formula & space group & case & method & remark & result & experiment \\
\hline
Zr10Pb7 & P-31m & - & SCAN & - & density of states within about 0.4 eV of the Fermi level 0.623 states/eV per atom & - \\
rhombohedral Hg$_{2}$Zn$_{5}$S$_{6}$Se & R3m & -0.75% (0001) biaxial strain & Stillinger-Weber (force field) & - & volume 21.4 Å³ per atom & - \\
face-centered cubic Pd & - & - & RPBE+SOC & - & density of states within about 0.2 eV of the Fermi level 2.040 states/eV per atom; mean Fermi velocity 2.886 10⁵ m/s & - \\
MgZnCl4 & C2/m & +1.6% biaxial strain in the (100) plane & MACE-MPA-0+D3(BJ) (machine-learned potential) & - & energy relative to the unstrained cell 3.116 meV/atom; mean in-plane stress, positive in tension 1.426 GPa & - \\
monoclinic GaAlNSb & Pm & - & PET-OMat-S (machine-learned potential) & - & bulk modulus 79 GPa & - \\
tetragonal Nb$_{6}$PtPd & P4/mmm & -0.5% (110) biaxial strain & PET-OMAD-S (machine-learned potential) & - & volume 16.7 Å³ per atom & - \\
Sr2RuNbO6 & C2/m & +1% uniaxial strain along [010] & DFT (PBEsol) & - & volume 12.4 Å³ per atom & - \\
trigonal SnGeSi$_{4}$ & P3m1 & - & DFT (PBE) & - & volume 23.3 Å³ per atom & - \\
cubic TiGe & F$\bar{4}$3m & - & PBE+SOC & - & theoretical band gap 0.20 eV & - \\
orthorhombic PdNi$_{2}$ & Immm & nonmagnetic calculation & DFT (r2SCAN) & doubtful: it includes the strain energy of another functional's geometry & energy relative to the ferromagnetic start 158.7 meV per Ni atom & - \\
orthorhombic SrTaP$_{2}$Cl & Ima2 & - & DFT (PBEsol) & - & energy of formation -0.96 eV per atom & - \\
monoclinic KCr$_{3}$O$_{8}$ & C2/m & +2% strain applied along the [001] axis & hybrid DFT (HSE06) & - & largest spin moment on one atom 2.729 μB & - \\
cubic CsSnBr$_{3}$ & Pm$\bar{3}$m & +2% strain applied along the [110] axis & PBE+D3(BJ) & - & volume 39.8 Å³ per atom & - \\
tetragonal RuIn$_{3}$ & P4$_{2}$/mnm & - & HSE06@PBE & - & theoretical band gap 0.63 eV & - \\
t-ZrO$_{2}$ & - & +1.2% (001) biaxial strain & rigid-ion Morse (force field) & doubtful; without LO-TO splitting & top optical phonon 720 cm⁻¹ & unstrained ZrO2 (tetragonal, P42/nmc): highest zone-centre phonon = 648 cm⁻¹ (powder, Raman spectroscopy) \\
monoclinic SnGe$_{3}$S$_{4}$ & Pm & - & rev-vdW-DF2 & - & mean electron mass 0.26 electron masses & - \\
rhombohedral TiTa$_{3}$ & R$\bar{3}$m & using the TiMo$_{3}$ cell parameters & DFT (PBE) & - & density of states within about 0.2 eV of the Fermi level 1.367 states/eV per atom; mean Fermi velocity 4.545 10⁵ m/s & - \\
TaSbS5 & Amm2 & - & RPBE+SOC & doubtful & density of states within about 0.2 eV of the Fermi level 0.202 states/eV per atom & - \\
orthorhombic Be$_{3}$MgO$_{4}$ & Amm2 & - & DFT (PBE) & - & volume 8.6 Å³ per atom & - \\
hexagonal ZrFe$_{6}$Ge$_{6}$ & P6/mmm & +2.4% equibiaxial strain in (11$\bar{2}$0), other strain components zero & LDA (VWN) & - & net moment 0.87 μB per atom & - \\
monoclinic FeNi$_{4}$ & C2/m & +1.6% strain applied along the [100] axis & EAM (force field) & - & energy relative to the unstrained cell 1.759 meV/atom; uniaxial stress, positive in tension 3.326 GPa & - \\
Bi$_{2}$Te$_{2}$Se & - & 2D slab, strained +2% along both in-plane axes & DFT-LDA & - & mean electron mass 0.09 electron masses & - \\
PbSiCS & R3m & at 2 GPa & GLLB-SC & doubtful & mean electron mass 0.47 electron masses & - \\
cubic Ti$_{2}$CoSi & F$\bar{4}$3m & +1% (001) biaxial strain & DFT-LDA & - & theoretical band gap 0.00 eV & - \\
orthorhombic TaNiAl & Amm2 & - & DFT (PBE) & - & energy of formation -0.42 eV per atom & - \\
monoclinic BaHgOSe & Pm & - & hybrid DFT (HSE06) & doubtful: the step to a band edge, which was taken from another method's bands, may not hold here & theoretical smallest direct gap 0.578 eV & - \\
LaYO3 & P21/m & - & RPBE & doubtful: it includes the strain energy of another functional's geometry & energy of formation -3.46 eV per atom & - \\
GaAlAsSb & P3m1 & - & AM05 & - & bulk modulus 60 GPa & - \\
Cu6AsPO8 & P23 & - & DFT (PBEsol) & doubtful & density of states within about 0.4 eV of the Fermi level 0.223 states/eV per atom & - \\
anatase HfO2 & I41/amd & - & PET-OMAD-S (machine-learned potential) & without LO-TO splitting & top optical phonon 639 cm⁻¹ & HfO2 (monoclinic, P21/c): highest zone-centre phonon = 774 cm⁻¹ (highest Raman-active mode, Raman spectroscopy) \\
cubic CeB$_{6}$ & Pm$\bar{3}$m & -0.5% strain applied along the [111] axis & DFT-LDA & doubtful & density of states within about 0.2 eV of the Fermi level 0.762 states/eV per atom; spin polarisation near the Fermi level 60.65 % & - \\
tetragonal MnCo$_{4}$Ni$_{3}$ & P$\bar{4}$m2 & +2% strain applied along the [001] axis & MACE-MPA-0 (machine-learned potential) & - & energy relative to the unstrained cell 2.551 meV/atom; uniaxial stress, positive in tension 3.771 GPa & - \\